Task: estimate the DFT-PBEsol result for ordered Sc0.5Al0.5N in C2/m.
Answer: volume 9.9 Å³/atom

Task: estimate the MACE-MPA-0 (machine-learned potential) result for TaInSeS in Pmm2 (3 + 3 superlattice).
Answer: volume 23.1 Å³/atom

Q: What does DFT (LDA) give for PtNiGe2 in Pmn21?
A: The volume is 14.6 Å³/atom.

Task: estimate the PET-OMAD-S+D3(BJ) (machine-learned potential) result for ordered Na0.5Li0.5Se in P63/mmc.
Answer: volume 20.2 Å³/atom

Task: estimate the DFT-PBEsol result for cadmium germanium nitride in P3m1.
Answer: volume 13.4 Å³/atom

Task: estimate the DFT-PBE result for ordered Cd0.75Zn0.25S0.5Te0.25Se0.25 in Pm (superlattice with 2/2 periodicity).
Answer: volume 27.7 Å³/atom

When PbS (Fm-3m) is measured, the volume is 25.86 Å³/atom (120 K, diffraction).
Task: estimate the PW91 result for galena (lead(II) sulfide).
Answer: volume 27.0 Å³/atom

Experiment gives Sr (Fm-3m) a volume of 56.32 Å³/atom (diffraction).
Q: What does DFT-PBEsol give for Sr in Fm-3m?
A: The volume is 51.8 Å³/atom.

Q: What does PET-MAD-S 1.6 (machine-learned potential) give for Cu2In5Sn in P4mm?
A: The volume is 21.7 Å³/atom.

Task: estimate the SevenNet-0 (machine-learned potential) result for ordered MnAlSi0.5Ge0.5 in P4mm (superlattice with 1/1 periodicity).
Answer: volume 14.4 Å³/atom

Task: estimate the DFT-PBE result for PdPtGeSi in Pmc21 (superlattice with 1/1 periodicity).
Answer: volume 16.0 Å³/atom

Q: What does revPBE give for MoWO6 in R-3m (2 + 2 superlattice)?
A: The volume is 14.1 Å³/atom.

Q: What does DFT-PBEsol give for ordered Al0.5Ga0.5P0.5As0.25Sb0.25 in Cm (superlattice with 2/2 periodicity)?
A: The volume is 22.9 Å³/atom.

Task: estimate the DFT-PBE result for Ba2ZrSnO6 in P4/mmm.
Answer: volume 14.9 Å³/atom

Q: What does DFT-PBEsol give for TiCrCo2Sb2 in R3m?
A: The volume is 16.1 Å³/atom.

Task: estimate the PET-MAD-S 1.6 (machine-learned potential) result for molybdenum tetraboride in Immm.
Answer: volume 8.4 Å³/atom

Task: estimate the DFT-PBE result for ordered Sn0.5Ge0.5 in R-3m.
Answer: volume 30.3 Å³/atom

Q: What does Stillinger-Weber (force field) give for Cd2Hg2Zn2Se3S3 in Pm (superlattice with 1/1 periodicity)?
A: The volume is 24.6 Å³/atom.

Task: estimate the PET-OMat-S+D3(BJ) (machine-learned potential) result for MoSSe in P63mc.
Answer: volume 18.5 Å³/atom

Task: estimate the MACE-MPA-0 (machine-learned potential) result for SrBaHfSnO6 in P4/mmm (superlattice with 2/2 periodicity).
Answer: volume 14.4 Å³/atom

Q: What does PET-OMat-S (machine-learned potential) give for ordered CdTe0.25S0.25Se0.5 in P2/m (superlattice with 2/2 periodicity)?
A: The volume is 25.5 Å³/atom.

As measured, TiCl4 (P21/c) has a volume of 29.62 Å³/atom (150 K, diffraction).
Task: estimate the MACE-MPA-0+D3(BJ) (machine-learned potential) result for titanium(IV) chloride in P2/c.
Answer: volume 26.1 Å³/atom

Q: What does rigid-ion Morse (force field) give for ordered MgSn0.5Ge0.5O3 in Cm (superlattice with 1/1 periodicity)?
A: The volume is 11.9 Å³/atom.

Q: What does PET-OMat-S (machine-learned potential) give for L12 Ni3Pt in Pm-3m?
A: The volume is 12.1 Å³/atom.

Q: What does MACE-MPA-0 (machine-learned potential) give for ordered Al0.25In0.25Ga0.5As in P-4m2 (superlattice with 2/2 periodicity)?
A: The volume is 25.1 Å³/atom.

Q: What does rSCAN give for GeSi2 in I41/amd?
A: The volume is 20.9 Å³/atom.

Task: estimate the PET-OMat-S (machine-learned potential) result for PtRuNi2Si4 in Pm.
Answer: volume 13.4 Å³/atom

As measured, K2AgAs (C2221) has a volume of 29.86 Å³/atom (diffraction).
Q: What does DFT-PBE give for K2AgAs in Cmcm?
A: The volume is 30.9 Å³/atom.

Q: What does DFT-PBEsol give for WGeSi in I4mm?
A: The volume is 14.1 Å³/atom.

Q: What does DFT-PBE give for IrPt in P-6m2 (1 + 1 superlattice)?
A: The volume is 15.1 Å³/atom.

Q: What does DFT (LDA) give for ordered Hf0.5Ti0.5NbCN in P3m1 (superlattice with 1/1 periodicity)?
A: The volume is 10.5 Å³/atom.

Task: estimate the DFT-PBE result for PbSnSTe in P4/mmm.
Answer: volume 31.1 Å³/atom